Calculated properties

- C9H14I6N2O4 [P21]: r2SCAN+D3(BJ) theoretical minimum direct band gap 2.368 eV
- triclinic C$_{12}$H$_{10}$N$_{2}$Te$_{2}$ [P1], pressure: 1.5 GPa: rVV10 (remark: without LO-TO splitting) highest Γ-point phonon frequency 3047 cm⁻¹
- monoclinic CsSbF$_{4}$ [C2]: PBEsol mean atomic volume 22 Å³/atom [measured: CsSbF4 (Pbam): volume 20.03 Å³/atom (diffraction)]
- triclinic C$_{10}$H$_{12}$Br$_{2}$CuN$_{4}$O$_{2}$ [P-1], pressure: 4 GPa: r2SCAN+D3(BJ) lattice parameter b 7.019 angstrom, c-axis lattice parameter 11.20 angstrom, density ρ 2.660 g/cm³, mean distance to the closest neighbouring atom 1.258 angstrom, relative change in volume ΔV/V$_{0}$ -15.27 % [measured: C10H12Br2CuN4O2 (P-1): a = 3.926, b = 7.471, c = 11.568 Å (single crystal, 123 K, single-crystal X-ray diffraction, on the paper's own axes)]
- tetragonal TiMn$_{2}$Ga [P4/mmm]: PBEsol (remark: doubtful) m$_{L}$ (most magnetic element) 0.022 μ_B
- Ba2CaSb2 [P-3m1]: r2SCAN reciprocal of the direction-averaged inverse hole effective mass 0.338 m0, Hill-averaged shear modulus G$_{H}$ 8.72 GPa, E$_{Hill}$ 23.77 GPa, C$_{11}$ 41.89 GPa, C$_{12}$ 29.28 GPa
- cubic CmPt$_{2}$ [Fd-3m]: LDA (remark: without LO-TO splitting) highest Γ-point phonon frequency 239 cm⁻¹
- layered perovskite Sr$_{2}$RuO$_{4}$, pressure: 5 GPa: AM05 D(E) averaged from about 0.2 eV below to about 0.2 eV above E$_{F}$ 0.464 states/eV per atom
- tetragonal ordered Mg$_{0.5}$Zn$_{0.5}$O [I-42d], +1.5% biaxial strain parallel to (001), zero out-of-plane strain: LAK theoretical band gap 2.6 eV [measured: Mg0.5Zn0.5O (alloy, P63mc): band gap 4.5 eV (film)]
- Al3SbAs2 [P-3m1], P-3m1 order with 33% unlike pairs: PBEsol D(E) averaged from about 0.4 eV below to about 0.4 eV above E$_{F}$ 0.319 states/eV per atom
- monoclinic BaCa$_{4}$Te$_{3}$Se$_{2}$ [Cm], under biaxial strain of -1.2% in the (010) plane: HSE06 mean atomic volume 32 Å³/atom
- cubic Ba$_{2}$RuHgO$_{6}$ [Fm-3m]: PBEsol D(E) averaged from about 0.2 eV below to about 0.2 eV above E$_{F}$ 0.540 states/eV per atom, spin polarisation of the electronic states near the Fermi level 98.57 %, Hill-averaged shear modulus G$_{H}$ 29.13 GPa, E$_{Hill}$ 81.14 GPa, C$_{11}$ 175.6 GPa, C$_{12}$ 101.2 GPa